Compound & Space group & System & Theory & Remark & Result & experiment \\
\hline
hexagonal B2Ta & - & - & GGA-PBEsol & - & DOS within ~0.4 eV of E_F 0.313 states/eV per atom; Voigt–Reuss–Hill shear modulus 212.7 GPa; Hill-averaged Young's modulus 522.4 GPa; c11 630.2 GPa; c12 144.0 GPa; c13 215.4 GPa & shear modulus 228 GPa (powder), Young's modulus 551 GPa \\
AuMg2Rh & P4/mmm & - & r²SCAN & - & DOS within ~0.4 eV of E_F 0.306 states/eV per atom & - \\
TaW & P4/nmm & 4 + 4 superlattice & GGA-PBEsol & - & DOS within ~0.4 eV of E_F 0.654 states/eV per atom & - \\
Li3Ca & Pm-3m & - & r²SCAN & - & DOS within ~0.4 eV of E_F 0.675 states/eV per atom & - \\
Pb3Sr & Pm-3m & - & SCAN & doubtful & DOS within ~0.4 eV of E_F 0.471 states/eV per atom & - \\
rock-salt SbSn & Fm-3m & - & AM05 & - & DOS within ~0.4 eV of E_F 0.476 states/eV per atom & - \\
AlB2-type B2Lu & P6/mmm & - & GGA-PBE & - & DOS within ~0.4 eV of E_F 0.286 states/eV per atom & - \\
IrRhAl2 & P4/mmm & - & r²SCAN & doubtful & DOS within ~0.4 eV of E_F 0.252 states/eV per atom & - \\
BH3 & Pm-3m & - & PBEsol+SOC & - & DOS within ~0.4 eV of E_F 0.083 states/eV per atom & - \\
face-centered cubic Ru & - & - & DFT-LDA & - & DOS within ~0.4 eV of E_F 1.036 states/eV per atom & - \\
A15 Nb3Sn & Pm-3n & - & GGA-PBE & doubtful & DOS within ~0.4 eV of E_F 1.091 states/eV per atom & - \\
Li7Zn & P-6m2 & - & revTPSS & - & DOS within ~0.4 eV of E_F 0.417 states/eV per atom & - \\
FeTi & Pm-3m & - & DFT-LDA & - & DOS within ~0.4 eV of E_F 0.466 states/eV per atom & - \\
Al3Pb & Pm-3m & - & GGA-PBE & doubtful & DOS within ~0.4 eV of E_F 0.478 states/eV per atom & - \\
NaCl-type LaTe & - & - & DFT-LDA & - & DOS within ~0.4 eV of E_F 0.603 states/eV per atom & - \\
body-centered cubic Ta & - & - & WC & - & DOS within ~0.4 eV of E_F 1.282 states/eV per atom & - \\
B6Mo2Ta & R-3m & - & GGA-PBEsol & - & DOS within ~0.4 eV of E_F 0.361 states/eV per atom; Voigt–Reuss–Hill shear modulus 179.9 GPa; Hill-averaged Young's modulus 452.9 GPa; ω_max(Γ) of the simulation cell 898.3 cm^-1; Poisson's ratio (Voigt–Reuss–Hill average) 0.259; v_L (polycrystal) 7.750 km/s & - \\
B8Sc3Y & P6/mmm & - & GGA-PBEsol & - & DOS within ~0.4 eV of E_F 0.307 states/eV per atom; Voigt–Reuss–Hill shear modulus 187.4 GPa; Hill-averaged Young's modulus 424.0 GPa; c11 472.1 GPa; c12 49.82 GPa; c13 78.96 GPa & - \\
B2 MgAg & Pm-3m & - & GGA-PBE & - & DOS within ~0.4 eV of E_F 0.293 states/eV per atom & - \\
AlB2 & P6/mmm & - & GGA-PBE & - & DOS within ~0.4 eV of E_F 0.125 states/eV per atom & - \\
Ag3Li2Mg & P-3m1 & - & GGA-PBEsol & - & DOS within ~0.4 eV of E_F 0.311 states/eV per atom; Voigt–Reuss–Hill shear modulus 17.41 GPa; Hill-averaged Young's modulus 47.41 GPa; ω_max(Γ) of the simulation cell 357.4 cm^-1; mixing enthalpy with respect to Pm-3m MgAg and Pm-3m LiAg 2.377 meV atom⁻¹; Poisson's ratio (Voigt–Reuss–Hill average) 0.362 & - \\
MgAgSb & F-43m & - & DFT-LDA & - & DOS within ~0.4 eV of E_F 0.154 states/eV per atom & - \\
C3GeSi4 & P-43m & - & GGA-PBEsol & doubtful & DOS within ~0.4 eV of E_F 0.120 states/eV per atom & - \\
B6TaZr2 & R-3m & - & GGA-PBE & - & DOS within ~0.4 eV of E_F 0.207 states/eV per atom; Voigt–Reuss–Hill shear modulus 223.6 GPa; Hill-averaged Young's modulus 521.7 GPa; ω_max(Γ) of the simulation cell 777.3 cm^-1; mixing enthalpy with respect to P6/mmm ZrB2 and P6/mmm TaB2 -14.64 meV atom⁻¹; Poisson's ratio (Voigt–Reuss–Hill average) 0.167 & - \\